Computed values

| compound | symmetry | system | functional | remark | result | measured |
|---|---|---|---|---|---|---|
| tetragonal TeMoO6 | P4mm, tetragonal | lattice fixed to that of WMoO6 | DFT (PBE) | doubtful | average nearest-neighbour interatomic distance 1.858 Å; mean Te-site bond distance (CN = 5) 1.920 Å | - |
| SrCaTi2O6 | I-42m | -1.6% biaxial strain in the (001) plane | rigid-ion Morse (force field) | - | cell volume per atom 11.5 Å3/atom | - |
| orthorhombic perovskite YGaO3 | - | - | MACE-MPA-0 (machine-learned potential) | - | Voigt–Reuss–Hill shear modulus 81.73 GPa; VRH-averaged elastic modulus E 212.7 GPa; ν_VRH 0.301; polycrystalline P-wave velocity 6.902 km/s; transverse acoustic velocity vT in polycrystalline form 3.682 km/s; elastic-constant Debye temperature TD 544.4 K | - |
| KCrAs2O7 | C2 | - | DFT (PBE) | doubtful: it includes the strain energy of another functional's geometry | ΔEf -1.37 eV per atom | - |
| tetragonal PbHfN2 | P4/nmm, tetragonal | lattice fixed to that of PbTiN2 | DFT (PBEsol) | - | electron effective mass m* 0.19 m0 | - |
| TaMo3S8 | P-6m2 | -1.5% biaxial strain in the (0001) plane, other dimensions held | r2SCAN+D3(BJ) | - | average nearest-neighbour interatomic distance 2.405 Å; shortest Ta–neighbor distance in the first coordination shell 2.429 Å; longest center-to-vertex distance in the Ta coordination polyhedron 2.429 Å | - |
| TaNbP2 | Cm | -0.8% biaxial strain in the (010) plane | PET-OMat-S (machine-learned potential) | - | energy difference ΔE with respect to the unstrained lattice 1.888 meV/atom; mean in-plane normal stress in the tension-positive convention -2.415 GPa | - |
| trigonal CdZnS2 | P3m1, trigonal | (0001) in-plane biaxial strain of +2.4%, no out-of-plane cell relaxation | Stillinger-Weber (force field) | - | energy difference ΔE with respect to the unstrained lattice 14.73 meV/atom; mean in-plane normal stress in the tension-positive convention 4.253 GPa | - |
| GaS | - | sheet, on the lattice of GaSe | DFT (LDA) | - | ionization potential 6.05 eV | - |
| LaInSb | I41md | at 1 GPa | LDA+SOC | - | DOS near EF (about ±0.2 eV) 0.444 states/eV per atom | - |
| MnFe3 | P4/mmm | - | AM05 | doubtful: it includes the strain energy of another functional's geometry | ΔEf 0.05 eV per atom | - |
| SnS2 | - | sheet, +3% biaxial strain in its plane | HSE06@PBE | - | ionization potential 7.56 eV | - |
| trigonal TaSiC2 | P3m1, trigonal | - | DFT (r2SCAN) | - | DOS near EF (about ±0.4 eV) 0.277 states/eV per atom | - |
| B2 TiRh | - | - | DFT (PBEsol) | - | density ρ 8.594 g/cm³; average nearest-neighbour interatomic distance 2.665 Å; cell parameter a 3.077 Å; minimum nearest-neighbour distance for Rh 2.665 Å | a = 3.126 Å (CsCl type, 1273 K, X-ray diffraction); TiRh (phase not stated): density 8.31 g/cm³ |
| rhombohedral CoNiSi2As2 | R3m, rhombohedral | [1-100], [11-20] shear strain component = +1.2% | WC | - | computed VBM–CBM gap 0.00 eV | - |
| TiIrPd2Si4 | Pm | - | DFT (LDA) | doubtful: it includes the strain energy of another functional's geometry | ΔEf -0.53 eV per atom | - |
| hexagonal CsAlSiO4 | P6_3, hexagonal | - | DFT (PBEsol) | - | electron effective mass m* 0.42 m0 | - |
| monoclinic WPtS2Se2 | P2/m, monoclinic | - | PET-OMAD-S (machine-learned potential) | doubtful: it includes the strain energy of another functional's geometry | ΔEf -0.27 eV per atom | - |
| monoclinic WMoO6 | Pm, monoclinic | (001) in-plane biaxial strain of +2% | rev-vdW-DF2 | doubtful | electron effective mass m* 1.01 m0 | - |
| cubic LuIn3 | Pm-3m, cubic | - | DFT (PBEsol) | - | cell volume per atom 22.9 Å3/atom | volume 23.59 Å³/atom (diffraction) |
| ilmenite NiTiO3 | R-3 | +2.4% uniaxial strain along [1-100], other dimensions held | DFT (PBE) | doubtful | electron effective mass m* 2.67 m0 | - |
| BaTaNO2 | P4/mmm | - | DFT (r2SCAN) | - | cell volume per atom 13.8 Å3/atom | - |
| HfZr4O10 | I4/m | +1.5% biaxial strain in the (100) plane, other dimensions held | DFT (PBE) | without LO-TO splitting | highest optical phonon frequency at Γ 618 1/cm | - |
| InGaP2 | P3m1 | - | HSE06@PBE | - | computed VBM–CBM gap 1.40 eV | InGaP2 (phase not stated): band gap 1.83 eV (p-type layer in tandem cell) |
| marcasite iron disulfide | - | uniaxial [001] strain of -0.8% | DFT (LDA) | without LO-TO splitting | highest optical phonon frequency at Γ 495 1/cm | unstrained FeS2 (Pnnm): highest zone-centre phonon 455 cm⁻¹ (Raman scattering) |
| Cs2Na2PBr | P4mm | - | HSE06@PBE | - | computed Eg (direct) 1.042 eV | - |
| BaCaHfZrO6 | Pmmm | - | MACE-MPA-0 (machine-learned potential) | - | cell volume per atom 14.6 Å3/atom | - |
| trigonal Al3PNSb | P3m1, trigonal | - | DFT (PBE) | - | incompressibility 70 GPa | - |
| K2ZnO2 | Immm | - | AM05 | - | cell volume per atom 17.5 Å3/atom | - |
| CuAu-I ordered InGaAs2 | - | - | DFT (r2SCAN) | - | computed Eg (direct) 0.290 eV | Ga0.5In0.5As (alloy, F-43m): band gap 0.72 eV (polycrystal, 300 K, direct, n = 5e16 to 2.5e18 cm-3, photoconductivity) |
| tetragonal CsBiZr2O6 | P4/mmm, tetragonal | - | MACE-MPA-0+D3(BJ) (machine-learned potential) | - | cell volume per atom 14.8 Å3/atom | - |
| hexagonal TaMoSe4 | P-6m2, hexagonal | - | LDA (VWN) | - | computed VBM–CBM gap 0.00 eV | - |